DFT results

| formula | symmetry | theory | result | measured |
|---|---|---|---|---|
| tetragonal Sc₂Rh₅ZnB₂ | P4/mbm | r2SCAN | plasma frequency 3.2 eV; rms Fermi velocity 0.34 ×10⁶ m/s; electron–phonon coupling-weighted log-average phonon energy ħω_log 20 meV; α²F(ω)/ω-weighted RMS phonon energy 29 meV; product λ⟨ω²⟩ of electron-phonon coupling strength and mean-square phonon energy 280 meV²; phonon energy at 50% of the integrated e-ph coupling strength λ 17 meV | - |
| hexagonal CaZn₂ | P6₃/mmc | r2SCAN | plasma frequency 4.7 eV; rms Fermi velocity 0.64 ×10⁶ m/s; density of states at the Fermi level for both spins 0.40 per eV per atom; electron-phonon coupling strength 0.42; electron–phonon transport coupling constant λ_tr 0.43; energy below which phonons contribute 50% of the transport coupling constant λ_tr 13 meV | - |
| phi-AgIn₂ | I4/mcm | r2SCAN | plasma frequency 8.2 eV; rms Fermi velocity 1.25 ×10⁶ m/s; density of states at the Fermi level for both spins 0.37 per eV per atom; electron-phonon coupling strength 0.80; electron–phonon transport coupling constant λ_tr 0.74; energy below which phonons contribute 50% of the transport coupling constant λ_tr 6.3 meV | - |
| NiCu | R-3m | PBEsol | plasma frequency per spin channel 3.3 eV; density of states at the Fermi level per spin 0.86 per eV per atom; electron–phonon coupling constant λ for each spin channel 0.35; electron–phonon transport coupling constant λ_tr for carriers of either spin 0.32 | - |
| tetragonal Sr₂IrPt₃Al₄ | P-4m2 | PBEsol+SOC | ω_p (E ∥ a) 4.0 eV; c-axis plasma frequency 3.1 eV | - |
| orthorhombic SrAu₂Al₅ | Immm | PBEsol+SOC | plasma frequency 4.6 eV; rms Fermi velocity 0.73 ×10⁶ m/s; density of states at the Fermi level for both spins 0.29 per eV per atom; electron-phonon coupling strength 0.37; electron–phonon transport coupling constant λ_tr 0.35; energy below which phonons contribute 50% of the transport coupling constant λ_tr 16 meV | - |
| cubic ordered Hf₀.₂₅Zr₀.₇₅C | Pm-3m | PBEsol+SOC | plasma frequency 3.1 eV; rms Fermi velocity 0.60 ×10⁶ m/s; density of states at the Fermi level for both spins 0.13 per eV per atom; electron-phonon coupling strength 0.16; electron–phonon transport coupling constant λ_tr 0.19; energy below which phonons contribute 50% of the transport coupling constant λ_tr 58 meV | - |
| cubic Ti₃NbN₄ | Pm-3m | r2SCAN | plasma frequency 8.4 eV; rms Fermi velocity 0.78 ×10⁶ m/s; electron–phonon coupling-weighted log-average phonon energy ħω_log 25 meV; α²F(ω)/ω-weighted RMS phonon energy 33 meV; product λ⟨ω²⟩ of electron-phonon coupling strength and mean-square phonon energy 1300 meV²; phonon energy at 50% of the integrated e-ph coupling strength λ 22 meV | - |
| cubic Re₃As₇ | Im-3m | r2SCAN | plasma frequency 1.7 eV; rms Fermi velocity 0.16 ×10⁶ m/s; electron–phonon coupling-weighted log-average phonon energy ħω_log 16 meV; α²F(ω)/ω-weighted RMS phonon energy 18 meV; product λ⟨ω²⟩ of electron-phonon coupling strength and mean-square phonon energy 430 meV²; phonon energy at 50% of the integrated e-ph coupling strength λ 14 meV | - |
| orthorhombic Rh₂B | Pnma | r2SCAN | ω_p (E ∥ a) 3.5 eV; plasma frequency along the b axis 3.5 eV; c-axis plasma frequency 2.9 eV | - |
| HfZr2B6 | P6/mmm | r2SCAN | plasma frequency 4.6 eV; rms Fermi velocity 0.96 ×10⁶ m/s; electron–phonon coupling-weighted log-average phonon energy ħω_log 43 meV; α²F(ω)/ω-weighted RMS phonon energy 56 meV; product λ⟨ω²⟩ of electron-phonon coupling strength and mean-square phonon energy 410 meV²; phonon energy at 50% of the integrated e-ph coupling strength λ 33 meV | - |
| MgAgAu2 | I4/mmm | r2SCAN | plasma frequency 8.6 eV; rms Fermi velocity 1.36 ×10⁶ m/s; density of states at the Fermi level for both spins 0.27 per eV per atom; electron-phonon coupling strength 0.27; electron–phonon transport coupling constant λ_tr 0.28; energy below which phonons contribute 50% of the transport coupling constant λ_tr 8.4 meV | - |
| TaW3 | P2/m | PBEsol+SOC | plasma frequency 6.2 eV; rms Fermi velocity 0.82 ×10⁶ m/s; electron–phonon coupling-weighted log-average phonon energy ħω_log 18 meV; α²F(ω)/ω-weighted RMS phonon energy 20 meV; product λ⟨ω²⟩ of electron-phonon coupling strength and mean-square phonon energy 65 meV²; phonon energy at 50% of the integrated e-ph coupling strength λ 20 meV | - |
| Ti2SbP | P63/mmc | r2SCAN | ω_p (E ∥ a) 2.3 eV; c-axis plasma frequency 2.2 eV | - |
| C49 HfSi₂ | - | r2SCAN | plasma frequency 4.0 eV; rms Fermi velocity 0.67 ×10⁶ m/s; electron–phonon coupling-weighted log-average phonon energy ħω_log 24 meV; α²F(ω)/ω-weighted RMS phonon energy 30 meV; product λ⟨ω²⟩ of electron-phonon coupling strength and mean-square phonon energy 230 meV²; phonon energy at 50% of the integrated e-ph coupling strength λ 26 meV | plasma energy = 1.5 eV (Drude parameters from optical data collated by Nava et al.) |
| rhombohedral Ti₂In₂N | R-3m | r2SCAN | plasma frequency 3.8 eV; rms Fermi velocity 0.40 ×10⁶ m/s; electron–phonon coupling-weighted log-average phonon energy ħω_log 23 meV; α²F(ω)/ω-weighted RMS phonon energy 30 meV; product λ⟨ω²⟩ of electron-phonon coupling strength and mean-square phonon energy 510 meV²; phonon energy at 50% of the integrated e-ph coupling strength λ 27 meV | - |